Calculations on the (010) surface of bismuth antimonide in P2<sub>1</sub>/m (6.7 Å film) with DFT-PBE yield a VBM depth below vacuum of 4.50 eV.

Calculations on the Sn<sub>Cr</sub> defect in corundum-type chromic oxide (1 in 16) with DFT-PBEsol (remark: doubtful: the moment doesn't fit the electron count, so bands are partly filled on this k-mesh) yield a calculated max. energy gap near E<sub>F</sub> of 1.311 eV and a calculated electronic gap between occupied and empty levels of 0.000 eV. In the lab, undoped Cr2O3 (eskolaite, R-3c) shows a band gap of 3.5 eV.

Calculations on griceite (lithium fluoride) with r²SCAN+D4 yield a static dielectric constant ε<sub>0</sub> of 8.4. When it is measured, the static permittivity is 9.27 (298 K, static field).

With vdW-DF2, we obtain for a freestanding sheet of ordered W<sub>0.5</sub>Mo<sub>0.5</sub>S<sub>1.5</sub>Te<sub>0.5</sub> in Pmn2<sub>1</sub> (1 layer) (remark: doubtful) an electron affinity χ of 4.62 eV.

Calculations on InPd<sub>2</sub>Sb in P4/mmm with DFT-PBEsol yield a near-Fermi-level density of states (DOS, window half-width ≈ 0.4 eV) of 0.393 states/eV per atom.

With DFT (LDA), we obtain for the Hf<sub>Sb</sub> defect (site 1 of 2) in GeBi<sub>2</sub>Sb<sub>2</sub>Te<sub>7</sub> in P3m1 (1 in 6) a calculated max. energy gap near E<sub>F</sub> of 0.430 eV and a calculated electronic gap between occupied and empty levels of 0.000 eV.

Calculations on Sn2GeSeTe2 in P3m1 with PET-MAD-S 1.6 (machine-learned potential) yield a ΔH<sub>f</sub> of -0.23 eV/atom.

Calculations on WC-type molybdenum monocarbide with DFT-PBEsol yield a near-Fermi-level density of states (DOS, window half-width ≈ 0.4 eV) of 0.229 states/eV per atom.

With HSE06@PBE, we obtain for Ge4Si in C2/m (remark: doubtful: the step to a band edge, which was taken from another method's bands, may not hold here) a calculated band gap of 0.76 eV. In the lab, Ge0.8Si0.2 (diamond, random alloy, Fd-3m) shows a band gap of 0.85 eV (300 K).

With DFT (LDA), we obtain for the (11-20) surface of 2H-aluminium phosphide (15.5 Å film) a VBM depth below vacuum of 5.83 eV.

With DFT-PBE, we obtain for BiPdHf in I4mm a K<sub>0</sub> of 85 GPa.

Calculations on CoAgAs2 in P-3m1 with DFT-PBE yield a lowest Γ-point phonon frequency excluding acoustic modes (imaginary reported as negative) of 64.60 cm-1.